Calculated properties

At the SCAN0 level, C₄H₁₀N₄O₂ (P2₁/c, monoclinic) shows a calculated lowest direct band-gap energy E_dir of 6.811 eV. According to hybrid DFT (HSE06), HfTe2 (I-42d) (on the lattice of GeTe2) has a calculated lowest direct band-gap energy E_dir of 1.431 eV. At the hybrid DFT (HSE06) level, ordered Mg₀.₂₅Hg₀.₂₅Zn₀.₅Te (Amm2, orthorhombic) shows a calculated lowest direct band-gap energy E_dir of 1.355 eV. According to DFT (r2SCAN), Mg2TeSO8 (P-4m2) has a calculated lowest direct band-gap energy E_dir of 3.874 eV. According to hybrid DFT (HSE06), Li2CdSiTe4 (I-42m) (-2.25% uniaxial strain along [001]) has a calculated lowest direct band-gap energy E_dir of 2.076 eV, a ΔE vs. the undeformed cell of 1.156 meV atom⁻¹ and an axial stress under uniaxial loading (tensile positive) of -0.511 GPa. According to HSE06+D3, Li₄H₁₆Sb₃PC₄O₁₂ (P1, triclinic) (constrained to the Li₄H₁₆As₃PC₄O₁₂ lattice) has a calculated lowest direct band-gap energy E_dir of 5.255 eV. Experimentally, PbS0.5Se0.5 (alloy, Fm-3m) has a band gap of 0.33 eV (300 K). At the DFT (LDA) level, Pb2SSe (R3m) shows a calculated lowest direct band-gap energy E_dir of 0.525 eV. Experiment gives ZnGeN2 (Pna21) a band gap of 3.4 eV (direct). At the HSE06@PBE level, beta-NaFeO2-type zinc germanium nitride shows a calculated lowest direct band-gap energy E_dir of 3.251 eV. At the DFT (PBEsol) level, CaZn₃O₄ (Cm, monoclinic) shows a calculated lowest direct band-gap energy E_dir of 1.297 eV. When WO3 (P21/c) at ambient pressure is measured, the smallest direct gap is 3.5 eV (direct optical gap, photoelectrochemical). According to GLLB-SC, cubic tungsten(VI) oxide (under 20 GPa pressure) has a calculated lowest direct band-gap energy E_dir of 3.287 eV. At the rev-vdW-DF2 level, SeBr₃ (Cm, monoclinic) (under 1 GPa pressure) shows a calculated lowest direct band-gap energy E_dir of 1.255 eV. At the DFT (PBEsol) level, BaYAgSe₃ (Cmcm, orthorhombic) (+2% biaxial strain parallel to (001)) shows a calculated lowest direct band-gap energy E_dir of 1.461 eV. According to GW (G0W0 from r²SCAN), K2CaBr4 (I4/mmm) has a calculated lowest direct band-gap energy E_dir of 6.724 eV. At the DFT (LDA) level, ScBiSb₂S₃Te₃ (Pm, monoclinic) shows a calculated lowest direct band-gap energy E_dir of 0.776 eV. At the HSE06@PBE level, strontium nitride chloride (Sr₂NCl) (R3̄m, rhombohedral) shows a calculated lowest direct band-gap energy E_dir of 3.061 eV. At the rVV10 level, TiSn₃SSe₇ (P3m1, trigonal) (-0.75% biaxial strain parallel to (0001)) (remark: doubtful: the gap is so narrow that the bands may be crossed or inverted) shows a calculated lowest direct band-gap energy E_dir of 0.291 eV. Experimentally, C18H10Cl2O2S2 (P-1) at ambient pressure has an optical gap of 2.08 eV (295 K, optical spectroscopy). According to GW (G0W0 from HSE06), C₁₈H₁₀Cl₂O₂S₂ (P1̄, triclinic) (under 0.5 GPa pressure) has a calculated lowest direct band-gap energy E_dir of 3.248 eV. According to GLLB-SC, ordered RbTe₀.₇₅Se₀.₂₅ (Pm, monoclinic) (+1.5% biaxial strain parallel to (001)) has a calculated lowest direct band-gap energy E_dir of 2.170 eV. According to hybrid DFT (HSE06), ordered LaTa₀.₅Nb₀.₅O₄ (C2, monoclinic) has a calculated lowest direct band-gap energy E_dir of 5.625 eV. At the DFT (LDA) level, LiMgBN₂ (I4̄m2, tetragonal) shows a calculated lowest direct band-gap energy E_dir of 3.453 eV. At the hybrid DFT (HSE06) level, ordered Mg₀.₂₅Hg₀.₇₅S₀.₅Se₀.₅ (R3m, rhombohedral) shows a calculated lowest direct band-gap energy E_dir of 0.469 eV. According to AM05, BaCu₂O₂ (I4₁/amd, tetragonal) (+3% uniaxial deformation along [001], cell otherwise fixed) has a calculated lowest direct band-gap energy E_dir of 1.587 eV. At the hybrid DFT (HSE06) level, InGa6P4Sb3 (Cm) (+1.5% uniaxial strain along [010]) shows a calculated lowest direct band-gap energy E_dir of 0.813 eV and a median ħω of optical transitions of 4.251 eV. According to hybrid DFT (HSE06), Ga4Al3SbAs6 (R3m) (+0.75% shear strain between [11-20] and [0001]) has a calculated lowest direct band-gap energy E_dir of 0.754 eV, a ΔE vs. the undeformed cell of 0.161 meV atom⁻¹ and a shearing stress of 0.290 GPa.